Simulation summary

Formula; Symmetry; Case; Theory; Remark; Result; expt.
double perovskite CaF₆He₂Zr; -; (110) surface, 6.0 Å film; HSE06; -; E_vac − E_VBM 10.63 eV; -
Bi₂O₉Si₃; P6₃/m, hexagonal; -; AM05; -; "theoretical widest band gap in the vicinity of the Fermi level 3.921 eV; theoretical HOMO-LUMO gap 3.921 eV"; -
Ca₂Mg₃Ir intermetallic; P6₃/mmc, hexagonal; -; vdW-DF-cx; doubtful: it includes the strain energy of another functional's geometry; formation energy -0.21 eV per atom; -
IrCuIn4; P4/mmm; neutral Ir vacancy, 24-atom cell; SOGGA; -; electronic density of states near the Fermi level (within about 0.4 eV) 0.447 states/eV per atom; -
TmNi₄Au intermetallic; F-43m, cubic; Cd replacing Au (CdAu), 1 in 4; PET-OMat-S (machine-learned potential); -; energy of substitution 0.21 eV; -
TaCo5; Cmmm; (100) surface, 5.3 Å film; HSE06; doubtful: it includes the strain energy of another functional's geometry; surface energy σ 1.84 J m⁻²; -
AuAg₂ intermetallic; P-62m, hexagonal; Cu replacing Au (CuAu) (site 1 of 2), 1 in 9; r2SCAN; -; energy of substitution 0.40 eV; -
Ti₂MoCr₃ intermetallic; P4/mmm, tetragonal; -; r2SCAN; doubtful: a missing or small moment may come from starting with too little spin, or none; "cell parameter a 3.005 angstrom; c-axis lattice parameter 9.067 angstrom; calculated density 7.053 g/cm^3; avg. NN distance r_NN 2.590 angstrom; average distance from Mo to its 8 nearest neighbors 2.578 angstrom"; -
magnesium aluminum telluride (MgAl₂Te₄); Ama2, orthorhombic; -; PBEsol; -; harmonic average of the effective mass of holes over crystal directions 0.470 m_e; -
Ba₂Pt₃AgSn₄ intermetallic; P-4m2, tetragonal; Zn replacing Sn (ZnSn) (site 1 of 3), 1 in 16; HSE06; -; electronic density of states near the Fermi level (within about 0.4 eV) 0.428 states/eV per atom; -
Cd4HgS2Te3; Cm; -; PBEsol; doubtful: the gap is so narrow that the bands may be inverted; harmonic average of the effective mass of holes over crystal directions 0.093 m_e; -
WNi₄ intermetallic; I4/m, tetragonal; (101) surface, 11.9 Å film; r2SCAN; -; surface energy σ 3.10 J m⁻²; -
beta-lutetium pyrosilicate; -; La replacing Lu (LaLu), 1 in 6; r2SCAN+D3(BJ); -; "theoretical widest band gap in the vicinity of the Fermi level 5.380 eV; theoretical HOMO-LUMO gap 5.380 eV"; undoped Lu2Si2O7 (C2/m): optical gap 7.15 eV (10 K, exciton peak in synchrotron VUV luminescence excitation)
tetragonal tungsten trioxide; P4/ncc, tetragonal; Fe replacing W (FeW), 1 in 8; r2SCAN+rVV10; doubtful: the cell isn't fully relaxed; energy of substitution 7.75 eV; -
B1 indium arsenide; -; Mn replacing In (MnIn), 1 in 16; HSE06; -; "electronic density of states near the Fermi level (within about 0.4 eV) 0.435 states/eV per atom; spin polarization near E_F 10.11 %; highest spin moment of any atom 4.366 μ_B"; -
Sc₄Ru₂GaSn intermetallic; R-3m, rhombohedral; Al replacing Ga (AlGa), 1 in 4; PBEsol; -; electronic density of states near the Fermi level (within about 0.4 eV) 0.509 states/eV per atom; -
Ni5Ge; -; (100) film, about 11 Å thick, with Co for the outermost Ni; HISS; -; net spin moment 0.81 μ_B/atom; -
ordered Sc₃Hf₀.₅Zr₀.₅O₆; Pm, monoclinic; -; PBEsol; -; formation energy -3.48 eV per atom; -
Mn2AlSi; P4/mmm; (110) surface, 6.1 Å film; r2SCAN+rVV10; -; "electronic density of states near the Fermi level (within about 0.2 eV) 0.556 states/eV per atom; spin polarization near E_F -23.36 %; highest spin moment of any atom 3.326 μ_B"; -
CdCu₂GeSe₂Te₂; P1, triclinic; -; r2SCAN0; -; theoretical E_g 1.70 eV; -
V₅Mo₄Rh intermetallic; P4/mmm, tetragonal; (101) surface, 11.9 Å film; PET-OMAD-S (machine-learned potential); -; surface energy σ 3.11 J m⁻²; -
scandium platinum phosphide (ScPt₅P); P4/mmm, tetragonal; -; rev-vdW-DF2; -; electronic density of states near the Fermi level (within about 0.4 eV) 0.239 states/eV per atom; -
LaYSc6; P-6m2; neutral Sc vacancy (site 2 of 2), 24-atom cell; MS0; -; electronic density of states near the Fermi level (within about 0.4 eV) 1.525 states/eV per atom; -
pyrite-type GeN2; Pa-3; As substituting for N, 1 in 16; r2SCANh; -; "theoretical widest band gap in the vicinity of the Fermi level 2.338 eV; theoretical HOMO-LUMO gap 2.338 eV"; -